First-principles data

## NiAlSn (F-43m), in the NiAlGe lattice
LDA results
magnetization M: 0.00 μB/atom

## Na2IrF6 (P-31m), under 5 GPa
rev-vdW-DF2 results
magnetization M: 0.11 μB/atom

## Pb4Fe3O8I (P4/mmm), under 3 GPa
AM05 results
magnetization M: 0.75 μB/atom

## MnNi7 (Cmmm)
PBEsol results
magnetization M: 0.90 μB/atom

## Co7In (Fm-3m), under 2.5 GPa
MN15-L results
magnetization M: 1.57 μB/atom

## Cs2KVBr6 (Fm-3m), ferromagnetically ordered
PBEsol results
magnetization M: 0.20 μB/atom

## MnPt7 (R-3m)
OFR2 results
magnetization M: 0.00 μB/atom

## Y2CrNiGe4 (Amm2)
LDA results
remark: not the ground state
magnetization M: 0.36 μB/atom

## RbMnPO4 (P21)
PBE+U results
magnetization M: 0.00 μB/atom

## Fe4Ni5 (I4/m)
PBEsol results
magnetization M: 1.49 μB/atom

## Cu3RuF7 (Cm)
PBEsol results
magnetization M: 0.18 μB/atom

## Ag4Fe2Sn2Se7S (Pm)
r²SCAN+rVV10 results
magnetization M: 0.00 μB/atom

## Zr2OsCo (R-3m), (110)-plane biaxial strain: -1.5%
HSE06 results
remark: not the ground state
magnetization M: 0.00 μB/atom

## UCuP2 (P4/nmm)
PBEsol+SOC results
magnetization M: 0.41 μB/atom
lab value: UCuP2 (I4/mmm): net moment 0.245 μB/atom (by magnetic measurements, on a single crystal)

## Fe2Pt3Pd7 (C2/m), +1.8% [010]/[100] shear strain
HSE06 results
magnetization M: 0.90 μB/atom

## CdSrCrSnO6 (F-43m)
GAM results
magnetization M: 0.20 μB/atom

## CrPd2Ag (P4/mmm), under 4 GPa
HSE06 results
magnetization M: 0.96 μB/atom

## Co2PtMn (Pmmm)
SOGGA results
remark: not the ground state
magnetization M: 0.83 μB/atom

## 2H-CuCrO2, (0001)-plane biaxial strain: -0.75%
TM results
magnetization M: 0.75 μB/atom

## Mn3NbZn8 (P3m1), in the Ti3NbZn8 lattice
PBEsol results
magnetization M: 0.67 μB/atom

## H6VO3F3 (R3m), under 3 GPa
PBEsol results
magnetization M: 0.15 μB/atom

## LiZrCoSi (F-43m), in the LiZrIrSi lattice
r²SCAN-L results
magnetization M: 0.00 μB/atom

## LaCoPtSi2 (P4/nmm)
BLYP results
magnetization M: 0.10 μB/atom

## TiCo (Pm-3m), -1.2% uniaxial strain along [111]
r2SCAN results
remark: doubtful
magnetization M: 0.45 μB/atom

## C26H12Br4FeO2S12 (C2/c), (001)-plane biaxial strain: -2%
r²SCAN+D3(BJ) results
magnetization M: 0.09 μB/atom

## InCoF6 (R-3)
WC results
magnetization M: 0.50 μB/atom

## MgTiFe4 (F-43m), uniaxial strain ∥ [111]: -0.5%
LDA results
magnetization M: 0.78 μB/atom

## URhAl (P-62m)
optB88-vdW results
magnetization M: 0.61 μB/atom
lab value: saturation moment per atom 0.35 μB (single crystal, 2 K, SQUID magnetometry)

## ZrMnGe (I4/mmm), uniaxial strain ∥ [001]: +0.75%
PBEsol results
magnetization M: 0.59 μB/atom

## NiPd4In (Cmmm), at 3 GPa
HISS results
remark: doubtful: it relaxed to a cell whose proportions differ from the given one's by over 8%
magnetization M: 0.17 μB/atom

## infinite-layer LaNiO2, +2.4% [001] uniaxial strain, lateral dimensions fixed
PBEsol results
magnetization M: 0.04 μB/atom

## Cs2NaVI6 (P-3m1)
MS0 results
magnetization M: 0.20 μB/atom